Calculated properties

ordered Zn0.25Hg0.75S (Amm2, no. 38) / Stillinger-Weber (force field) / highest zone-center phonon frequency of the computed cell: 510.8 cm-1 / mixing enthalpy with respect to P42/mnm ZnS and P42/mnm HgS: 12.16 meV per atom
La2ZnIn3 (Cm) / AM05 (remark: doubtful: it includes the strain energy of another functional's geometry) / ΔEf: -0.5 eV/atom
Ta2GaC MAX phase (P63/mmc), -1.2% uniaxial strain along [1-100] / HSE (remark: without LO-TO splitting) / ω_max(Γ): 705 cm-1
NaMgAsO4 (I-4, no. 82), external pressure of 20 GPa / LDA / average volume per atom: 11 Å3/atom
BaSbAs (Amm2, no. 38) / GGA-PBEsol / B0: 32 GPa
Zn5HgO6 (C2/m) / LDA / calculated energy band gap: 0.0 eV
ordered Hf0.5Zr0.5Pb2 (P-1, no. 2) / PET-OMAD-S (machine-learned potential) / average volume per atom: 25 Å3/atom
Au2HgSiS3Se (Cm, no. 8) / r²SCAN / calculated energy band gap: 0.7 eV
Ga2Al2BP5 (R3m, no. 160) / rev-vdW-DF2 / electron effective mass m*: 0.23 m_0
TaW2MoN4 (Amm2, no. 38) / HSE / N(E) within ~0.2 eV of EF: 0.311 states/eV per atom
Ba2Zn4Bi3P (C222) / GGA-PBEsol / average volume per atom: 25 Å3/atom
Ta2Ti2CN (P3m1, no. 156) / r²SCAN+SOC / ΔEf: -1.0 eV/atom
Na2HgSiS4 (I-42m), -4.5% uniaxial strain along [110] / HSE / average transverse strain: 1.030 %
NiAs-type BaO (P63/mmc) / GGA-PBEsol / lowest Γ-point phonon frequency excluding acoustic modes (imaginary reported as negative): 81.78 cm-1 / directionally averaged lattice thermal conductivity κL at 300 K: 4.235 W/m·K / lattice thermal conductivity perpendicular to the c axis at 300 K: 3.931 W/m·K / c-axis lattice thermal conductivity at 300 K: 4.843 W/m·K / orientation-averaged phonon thermal conductivity at 300 K for isotopically pure material: 4.244 W/m·K; vs measured: BaO (Fm-3m): thermal conductivity 3 W/(m K) (300 K, experimental value quoted from Landolt-Börnstein), thermal conductivity 2.3 W/(m K) (300 K)
Mg2Zn2SeTe3 (P-4m2) / r²SCAN+rVV10 / ΔEf: -0.8 eV/atom
Hf2TiS5Se (Cm, no. 8), +3% [100] uniaxial strain / r²SCAN+D3(BJ) (remark: without LO-TO splitting) / ω_max(Γ): 344 cm-1
NaMoCl6 (R-3, no. 148), +1% [0001] uniaxial strain / GGA-PBEsol / average volume per atom: 25 Å3/atom
MgTi5Al2 (Cmmm, no. 65) / MACE-MPA-0 (machine-learned potential) / vt (polycrystal): 3.377 km s⁻¹ / Debye temperature ΘD from the average sound velocity: 436.3 K
Ag2SnTeO6 (R3, no. 146) / MACE-MPA-0 (machine-learned potential) / lowest Γ-point phonon frequency excluding acoustic modes (imaginary reported as negative): 63.19 cm-1
Be2ZnAs2 (P3m1, no. 156) / r²SCAN / ΔEf: -0.1 eV/atom
LuAlO3 (Imma) / HSE (remark: without LO-TO splitting) / ω_max(Γ): 777 cm-1
BaCd2AgZn (I4mm, no. 107) / r²SCAN / density: 6.950 g cm⁻³ / average nearest-neighbor distance ⟨dNN⟩: 2.901 angstrom / a-axis length: 4.605 angstrom / cell parameter along the c axis: 12.07 angstrom / average Cd-site bond length (4 nearest neighbors): 2.844 angstrom
Ca3Pd2 (Immm, no. 71) / r²SCAN / intrinsic resistivity at 300 K: 20 μΩ·cm
Sc3In2Al2N7 (R-3m, no. 166), +1% (0001) biaxial strain / r²SCAN (remark: without LO-TO splitting) / ω_max(Γ): 699 cm-1